| compound | space group | functional | theoretical energy gap [eV] | experiment |
|---|---|---|---|---|
| BaCaSr4 | P-3m1 | r2SCAN | 0.00 | - |
| BaI2 | Pa-3 | HSE06 | 4.91 | - |
| PdGeSe | P213 | r²SCAN+rVV10 | 0.06 | - |
| BLiO2 | I-42d | DD-r²SCANH | 11.43 | BLiO2 (P21/c): optical gap 7.56 eV (vacuum-UV transmission cutoff) |
| CaMn4O5 | C2/m | r²SCAN+U | 2.31 | - |
| CuMgSb | I-4c2 | HSE06 | 0.33 | - |
| BaCaN3Ta | Cc | HSE06 | 3.42 | - |
| Cu2P6Si3Sn2 | I-42m | r2SCAN | 0.67 | - |
| As2MoTe2 | R3m | HSE06 | 0.96 | - |
| Te3Zr | Cmcm | r²SCAN+D4 | 0.00 | Te3Zr (monoclinic, P21/m): band gap 0 eV (a metal, no gap) |
| Bi3NaS5 | P-1 | HSEsol | 1.80 | - |
| MoNaO2 | R-3m | r²SCAN+U | 3.53 | - |
| cubic perovskite HfO3Sr | - | r²SCANh | 5.23 | band gap 6.1 eV (cubic perovskite) |
| AlBr | Cmcm | r²SCAN+D4 | 0.85 | - |
| Rb2HgZn2GeTe6 | C2/c | HSE06 | 0.77 | - |
| Al8B26Ti5 | P6/mmm | r2SCAN | 0.00 | - |
| LaO8TlW2 | C2/c | HSE06 | 4.61 | - |
| Li3Ti4PdPt3In3Sn | R3m | HSE06 | 1.04 | - |
| O4Rh2Zn spinel | - | r2SCAN | 1.38 | band gap 2.2 eV (spinel, approximate value) |
| H2Zn | P42/mnm | HSE06 | 2.19 | - |
| InLiPtTi | F-43m | HSE06 | 1.36 | - |
| Hg2MoO4 | P2/c | HSE06 | 2.62 | - |
| BiIn | P4/mmm | PBEsol | 0.00 | - |
| H6RuSr2 | Fm-3m | DD-RSH-CAM with spin-orbit coupling | 5.04 | - |